DFT results

[PBEsol] TiNbAl6 (space group C2/m), -1.2% biaxial strain in the (100) plane: volume per atom = 15.3 Å³/atom
[PBEsol] CuPt (space group Pm-3m): density of states within about 0.2 eV of the Fermi energy = 1.074 states/eV per atom, mean Fermi speed = 3.039 10⁵ m/s
[PBE] rhombohedral vanadium sesquioxide, no spin: cell length a = 4.811 Å, unit cell dimension c = 14.38 Å, volumetric mass density = 5.179 g cm⁻³, mean NN distance = 1.959 Å; vs lab value: V2O3 (corundum, R-3c): density = 4.87 g/cm³ (given as specific gravity); V2O3 (karelianite, R-3c): a = 4.99, c = 13.98 Å
[PBE] PtPd3Si4 (space group P4mm): calculated energy band gap = 0.00 eV
[PET-OMAD-S+D3(BJ) (machine-learned potential)] TeSe5 (space group C2), C2 order with 33% unlike pairs: volume per atom = 23.6 Å³/atom
[r2SCAN] W2V5N7 (space group P-6m2): volumetric mass density = 9.410 g cm⁻³, mean NN distance = 2.089 Å, cell length a = 2.789 Å, unit cell dimension c = 18.87 Å, ⟨dNN⟩ (V site, 6-fold coordination) = 2.086 Å
[vdW-DF-cx] Si3Ge5 (space group P-43m): calculated minimum vertical band gap = 0.510 eV
[PBEsol] Ti4CrN3 (space group P63/mmc), on the lattice of Ti4AlN3: mean NN distance = 2.173 Å, ⟨dNN⟩ (Cr site, 12-fold coordination) = 2.868 Å
[r2SCAN] InGa2AlSb4 (space group R3m) (remark: doubtful: the gap is so narrow that the bands may be inverted): direction-averaged hole mass mh (harmonic mean) = 0.066 m₀
[PBE] phosphorus, ultrathin sheet, -0.8% biaxial strain in its plane: ionization potential (IP) = 5.02 eV
[PBEsol] Sc2InAlN4 (space group Pmmm), at 20 GPa (remark: doubtful): static εr = 43.7
[SevenNet-l3i5 (machine-learned potential)] Sr2Fe2O5 (space group P4/mmm) (remark: without LO-TO splitting): highest phonon wavenumber at q = 0 (without LO–TO splitting) = 638 cm⁻¹; vs lab value: Sr2Fe2O5 (Ima2): highest zone-centre phonon = 660 cm⁻¹ (Raman)
[r2SCAN0] 3R-MoSe2 (space group R3m), -0.75% biaxial strain in the (0001) plane: calculated minimum vertical band gap = 2.825 eV; vs lab value: unstrained MoSe2 (P63/mmc): smallest direct gap = 1.47 eV (single crystal, optical absorption)
[PBE0] boron antimonide (space group Fmm2): calculated energy band gap = 0.00 eV
[PBE+D3(BJ)] WNb3Se7Te (space group P3m1): volumetric mass density = 7.379 g cm⁻³, mean NN distance = 2.596 Å, cell length a = 3.405 Å, unit cell dimension c = 25.62 Å, ⟨dNN⟩ (Nb site, 6-fold coordination) = 2.620 Å
[PBEsol] TaMoS4, sheet: cell length a = 3.232 Å, length of lattice vector b = 5.607 Å, mean NN distance = 2.414 Å, vertical height h between the lowest and highest atoms = 3.113 Å, minimum first-shell distance around S = 2.410 Å, d_max from S to its first coordination shell = 2.450 Å
[PBE] Tb3Fe4Si4 (space group Immm): cell length a = 4.105 Å, length of lattice vector b = 6.599 Å, unit cell dimension c = 13.37 Å
[LDA] monoclinic zirconia (space group P21/c), +1.5% biaxial strain in the (001) plane (remark: doubtful): electron effective mass m* = 1.44 m₀
[PET-MAD-S 1.6 (machine-learned potential)] CaPbH4 (space group P-6m2) (remark: doubtful: it relaxed to a cell whose proportions differ from the given one's by over 8%): enthalpy of formation = 0.01 eV/atom
[LDA+SOC] CaZnSeTe (space group P3m1): electron effective mass m* = 0.11 m₀
[PBEsol] BaMnSb2 (space group I4/mmm), +0.5% uniaxial strain along [110]: calculated energy band gap = 0.00 eV
[GFN1-xTB (tight binding)] Nb2SSe3 (space group P-6m2), +1.5% biaxial strain in the (0001) plane, other dimensions held: density of states within about 0.4 eV of the Fermi energy = 1.057 states/eV per atom, E_strained − E_unstrained = 3.266 meV atom⁻¹, average in-plane normal stress (+ tensile, − compressive) = 1.551 GPa
[rev-vdW-DF2] AgCuAl2 (space group P2/m), +1.2% biaxial strain in the (001) plane: D(EF) = 0.316 states/eV per atom, mean Fermi speed = 9.125 10⁵ m/s, E_strained − E_unstrained = 1.705 meV atom⁻¹, average in-plane normal stress (+ tensile, − compressive) = 1.249 GPa
[PBE] zinc-blende gallium phosphide (space group F-43m): E − E(Pa-3) = -164.0 meV atom⁻¹
[PBEsol] Rb5Cl3Br2 (space group Immm): electron effective mass m* = 0.40 m₀
[PBE] PbSiGe2 (space group P3m1), at 3 GPa: volume per atom = 25.6 Å³/atom
[PBE] Sc6Y2CN (space group Fm-3m): volumetric mass density = 3.836 g cm⁻³, mean NN distance = 2.514 Å, cell length a = 9.360 Å, ⟨dNN⟩ (Y site, 12-fold coordination) = 3.309 Å
[PET-MAD-S 1.6 (machine-learned potential)] TiHfCN (space group P4/mmm): frequency of the lowest Γ-point optical mode (negative values denote imaginary frequencies) = 197.4 cm⁻¹
[GW (G0W0 from PBE)] wurtzite lithium fluoride (space group P63mc): calculated energy band gap = 12.01 eV; vs lab value: LiF (Fm-3m): band gap = 13.7 eV (single crystal, optical absorption)
[revPBE] CoPd2Ni (space group Cmmm): magnetic moment per atom = 0.85 μB/atom
[HSEsol] cubic pyrochlore calcium pyrotantalate: calculated energy band gap = 3.63 eV
[optB88-vdW] WMo3S8 (space group Pmm2), +1.2% biaxial strain in the (010) plane: direction-averaged hole mass mh (harmonic mean) = 0.640 m₀